Calculations on Sb(Se) in tetragonal MgZn2SSe2 (#119) (1-in-10 replacement) with HSE yield a unit-cell edge length a of 4.016 angstrom, a lattice parameter c of 17.46 angstrom, a ⟨dNN⟩ (dopant site, 4-fold coordination) of 2.682 angstrom and a volumetric strain based on volume per atom of 1.835 %.

With r²SCAN, we obtain for rhombohedral KPtF6 (#148) a unit-cell edge length a of 7.344 angstrom, a lattice parameter c of 7.255 angstrom, a mass per unit volume of 5.119 g/cm3, a mean nearest-neighbour (NN) spacing of 2.021 angstrom and a minimum interatomic distance of 1.909 angstrom. In experiments on KPtF6 (R-3), a = 7.45 Å (powder XRD).

With r²SCAN, we obtain for Sn(In) (next to 1 As and 3 Sb) in trigonal InAlAsSb (#156) (1-in-8 replacement) a unit-cell edge length a of 4.336 angstrom, a lattice parameter c of 14.26 angstrom, a ⟨dNN⟩ (dopant site, 4-fold coordination) of 2.774 angstrom and a volumetric strain based on volume per atom of 0.737 %.

Calculations on triclinic ZrBr2I2 (#2) with r²SCAN+D3(BJ) yield a unit-cell edge length a of 7.026 angstrom, a lattice constant b of 7.120 angstrom and a lattice parameter c of 7.936 angstrom.

Calculations on orthorhombic Mo2STe3 (#25) with r²SCAN+rVV10 yield a unit-cell edge length a of 3.447 angstrom, a lattice constant b of 13.96 angstrom and a lattice parameter c of 5.969 angstrom.

Calculations on Au(Ag) (next to 10 Ag and 2 Pd) in trigonal Pd2Ag7 (#162) (1-in-21 replacement) with r²SCAN yield a unit-cell edge length a of 4.983 angstrom, a lattice parameter c of 6.968 angstrom, a ⟨dNN⟩ (dopant site, 12-fold coordination) of 2.875 angstrom and a volumetric strain based on volume per atom of 0.090 %.

Calculations on monoclinic Sc2BiS (#12) with r²SCAN yield a unit-cell edge length a of 6.765 angstrom, a lattice constant b of 3.905 angstrom, a lattice parameter c of 7.018 angstrom, a mass per unit volume of 6.260 g/cm3, a mean nearest-neighbour (NN) spacing of 2.732 angstrom and an average bond length from S to its 6 closest atoms of 2.655 angstrom.

Calculations on a B substitutional on Cu in La2Cu2O5 (Pbam) (1 of 8 replaced) with r²SCAN yield a unit-cell edge length a of 5.402 angstrom, a lattice constant b of 10.61 angstrom, a lattice parameter c of 3.848 angstrom, a ⟨dNN⟩ (dopant site, 4-fold coordination) of 1.499 angstrom and a volumetric strain based on volume per atom of -0.818 %.